Formula, Symmetry, System, Method, Remark, Result, experiment
Al6Ni2Co3Rh, C2/m, "(001) surface plane, 12.2 Å thick", DFT-PBEsol, -, γ_surf 2.02 J/m2, -
CdCN2, R-3m, "Ge substituting for N, 1 in 16", DFT-HSE06, -, computed widest band gap in the vicinity of the Fermi level 1.399 eV; computed highest occupied to lowest unoccupied eigenvalue gap 0.000 eV; total spin moment m_s of the cell 1 μ_B; largest local spin magnetic moment μ_spin 0.263 μ_B, -
Sb3AsS6, Pmc21, -, SevenNet-l3i5+D3(BJ) (machine-learned potential), -, E_form -0.34 eV atom⁻¹, -
WNbSe3Te, P3m1, "substitutional arsenic impurity at the tellurium site (site 2 of 2), 1 in every 6 substituted", OFR2, -, DOS within ~0.4 eV of E_F 0.560 states/eV per atom, -
Zn3CdS3Se, P3m1, "neutral sulfur-site vacancy (next to 3 Cd and 1 Zn), calculated in a cell of 32 atoms", N12-SX, -, computed widest band gap in the vicinity of the Fermi level 2.438 eV; computed highest occupied to lowest unoccupied eigenvalue gap 2.438 eV, -
Ag2CaSiSe4, I222, "(100) surface plane, 7.0 Å thick", DFT-HSE06, "doubtful: the cells may differ in a second way, such as a distortion that only some of them made, so their differences needn't come from the stated change", γ_surf 0.21 J/m2, -
Nb5Te, C2/m, "substitutional iodine impurity at the tellurium site, 1 in every 4 substituted", PET-MAD-S 1.6 (machine-learned potential), -, energy of substitution 1.98 eV, -
SnPbAg2Cl6, R3, "neutral silver-site vacancy (site 1 of 2), calculated in a cell of 30 atoms", DFT-r2SCAN, -, average outward breathing displacement of the defect's nearest neighbours 0.149 Å; greatest distance moved by any host atom 0.450 Å, -
Al3GaAs4, R3m, "neutral arsenic-site vacancy (site 6 of 8), calculated in a cell of 48 atoms", DFT-PBEsol, "doubtful: the moment doesn't fit the electron count, so bands are partly filled on this k-mesh", computed widest band gap in the vicinity of the Fermi level 0.247 eV; computed highest occupied to lowest unoccupied eigenvalue gap 0.000 eV, "undoped Ga0.25Al0.75As (alloy, F-43m): band gap = 2.0 eV (300 K, indirect, Schottky barrier photoresponse)"
Pb4SnS5, I4/m, -, PET-OMat-S (machine-learned potential), -, bulk modulus K 52 GPa, -
Mo13Nb3, Pm-3m, -, r2SCAN+D3(BJ)-ATM, -, mean atomic volume 15.9 A^3/atom, -
Ga2InTe4, I-4, "neutral tellurium-site vacancy, calculated in a cell of 35 atoms", DFT-HSE06, -, DOS within ~0.4 eV of E_F 0.203 states/eV per atom, -
SnGa2MgN4, I-42m, "substitutional indium impurity at the tin site, 1 in every 4 substituted", DFT-HSE06, doubtful: it includes the strain energy of another functional's geometry, energy of substitution 2.10 eV, -
anti-Ruddlesden–Popper Bi2Ca4O, -, "neutral calcium-site vacancy (14-fold site), 35-atom supercell, referenced to the pure elements", DFT-HSE06, doubtful: it includes the strain energy of another functional's geometry, ΔE_f 3.76 eV, -
RhNiCuZn, F-43m, "(110) surface, 4.1 Å film", PBEsol+SOC, -, work function Φ 4.87 eV, -
Al2Se2S, P1, -, DFT-r2SCAN, -, E_form -1.08 eV atom⁻¹, -
FeCo2Ni2, I4mm, "(110) surface, 7.0 Å film", DFT-r2SCAN, -, DOS within ~0.2 eV of E_F 0.883 states/eV per atom; spin polarisation in the vicinity of the Fermi level -65.76 %; largest local spin magnetic moment μ_spin 3.246 μ_B, -
lanthanum stannate (La2Sn2O7), Fd-3m, "substitutional sodium impurity at the tin site, 1 in every 8 substituted", DFT-HSE06, -, computed widest band gap in the vicinity of the Fermi level 3.123 eV; computed highest occupied to lowest unoccupied eigenvalue gap 0.000 eV; total spin moment m_s of the cell 3 μ_B; largest local spin magnetic moment μ_spin 0.467 μ_B, "undoped La2Sn2O7 (cubic, Fd-3m): optical gap = 3.93 eV (hydrothermal powder, 13 nm crystallites, from absorption edge, UV-vis diffuse reflectance)"
Ge5Si, P31m, "substitutional gallium impurity at the silicon site, 1 in every 6 substituted", r2SCAN+D3(BJ)-ATM, doubtful, energy of substitution -0.05 eV, -
CuSc2S, -, "slab model of the (110) surface, ≈10-Å-thick layer, indices in the ordered crystal's lattice basis", DFT-r2SCAN, -, work function Φ 2.96 eV, -
NbHf3S8, P-3m1, "substitutional phosphorus impurity at the sulfur site (site 3 of 4), 1 in every 24 substituted", rVV10, -, energy of substitution 2.77 eV, -
CuSr2Si, R3m, -, PBEsol+D3(BJ), -, DOS within ~0.4 eV of E_F 0.685 states/eV per atom, -
Cd5S2Se3, R3m, "(11-20) surface, 8.5 Å film", DFT-PBEsol, -, CBM depth below vacuum 4.34 eV, -
thallium fluoride (TlF), Pbcm, -, r2SCAN+rVV10, -, mean atomic volume 20.4 A^3/atom, volume = 21.68 Å³/atom (diffraction)
cesium hexachlorocerate(IV) (Cs2CeCl6), Fm-3m, "(111) surface plane, 12.2 Å thick", DFT-r2SCAN, -, CBM depth below vacuum 5.35 eV, -
Y2NiGe3, P6/mmm, "neutral Ge-on-Ni antisite, 24-atom cell", DFT-HSE06, -, DOS within ~0.4 eV of E_F 0.281 states/eV per atom, -
WTi2B2, -, "slab model of the (100) surface, slab thickness of about 9 Å, indexed in the ordered cell, Ti atoms nearest the surface replaced with Hf", optB86b-vdW, -, work function Φ 3.89 eV, -
GaNiTi, P-62m, -, DFT-r2SCAN, -, mean atomic volume 13.6 A^3/atom, volume = 14.08 Å³/atom (diffraction)
Mo2Ti, -, "slab model of the (110) surface, with a thickness of about 11 Å", optB88-vdW, -, DOS within ~0.2 eV of E_F 0.960 states/eV per atom, -
NiCu3Al3, R3m, -, SevenNet-0 (machine-learned potential), -, lowest optical-branch frequency at the BZ center (negative for an imaginary mode) 56.52 1/cm, -
SnTiHf2S8, P3m1, "neutral tin-on-hafnium antisite (site 2 of 2), 36-atom supercell, referenced to the pure elements", HSE06+D3(BJ), doubtful: it includes the strain energy of another functional's geometry, ΔE_f 4.29 eV, -
Ag7Au4Sb, C2/m, "neutral silver-site vacancy (site 3 of 4), 36-atom supercell, referenced to the pure elements", DFT-r2SCAN, -, ΔE_f 0.24 eV, -